[DFT-PBEsol] tetragonal Rb2NaLaF6 (space group I4/m, tetragonal): E_f = -3.3 eV/atom
[rigid-ion Morse (force field)] monoclinic Ba2Si3O8 (space group P21, monoclinic): average volume per atom = 16 Å^3/atom [lab value: volume = 15.67 Å³/atom (diffraction)]
[DFT (r2SCAN)] monoclinic BaCa3Zn2N2As2 (space group Pm, monoclinic): energy at which optical absorption first reaches 10 per micrometre = 2.195 eV, reflectivity R(λ = 589 nm) = 32.45 %, refractive index at 589 nm = 3.619, extinction coefficient at 589 nm = 0.311, refractive index at 193 nm = 1.651, extinction coefficient at 193 nm = 1.799
[DFT (LDA)] ScV2Ga4 (space group I4/mmm), at 8 GPa: density of states within about 0.2 eV of the Fermi energy = 0.518 states/eV per atom
[hybrid DFT (HSE06)] tetragonal SrCu2O2 (space group I41/amd, tetragonal), +1.5% equibiaxial strain in (110): average volume per atom = 15 Å^3/atom
[DFT (r2SCAN)] W2Hf2C3 (space group C2/m): ρ_calc = 14.27 g/cm³, mean nearest-neighbour (NN) spacing = 2.140 Å, unit-cell parameter a = 10.72 Å, lattice parameter b = 3.166 Å, length of lattice vector c = 5.420 Å, angle β between the conventional lattice vectors a and c = 105.7 °
[mBEEF] orthorhombic Mg3HgTeSe3 (space group Imm2, orthorhombic): average volume per atom = 29 Å^3/atom
[DFT (r2SCAN)] cubic BiTlF6 (space group Fm-3m, cubic), +1.2% strain applied along the [001] axis: calculated electronic band gap = 2.4 eV
[rev-vdW-DF2] ZrMo2S8 (space group P-3m1): E_f = -0.6 eV/atom
[hybrid DFT (HSE06)] tetragonal Ru2NiAl2 (space group I4mm, tetragonal): calculated electronic band gap = 0.0 eV
[PET-OMAD-S (machine-learned potential)] monoclinic Pb3SSe2 (space group C2/m, monoclinic), C2/m site ordering: transverse sound velocity v_t of the polycrystalline aggregate = 1.687 km s⁻¹, Debye characteristic temperature from elastic data = 185.8 K
[PET-OMat-S (machine-learned potential)] W4Pd5Pt3 (space group C2): average volume per atom = 15 Å^3/atom
[PET-OMat-S (machine-learned potential)] V4NbGa3 (space group I4/mmm) (remark: without LO-TO splitting): maximum zone-center phonon frequency (no LO-TO splitting) = 277 cm⁻¹
[r2SCAN+rVV10] monoclinic ordered MoTe1.25S0.75 (space group Cm, monoclinic), applied [001]–[010] shear of +4.5%: mean nearest-neighbour (NN) spacing = 2.525 Å, shortest Te–X distance (X in the first shell) = 2.682 Å, maximum distance from Te to its first-shell neighbors = 2.754 Å
[SCAN+rVV10] cubic NbCr3C4 (space group Pm-3m, cubic), -1% equibiaxial strain in (001): density of states within about 0.2 eV of the Fermi energy = 0.527 states/eV per atom, spin polarization near E_F = 75.94 %, largest on-site spin moment = 2.364 μ_B
[DFT-PBEsol] orthorhombic K2PdF3Br (space group Amm2, orthorhombic): VRH shear modulus G = 10.41 GPa, E_VRH = 27.05 GPa, isotropic Poisson ratio (VRH) = 0.299, longitudinal sound velocity v_l (polycrystalline) = 3.083 km s⁻¹, transverse sound velocity v_t of the polycrystalline aggregate = 1.650 km s⁻¹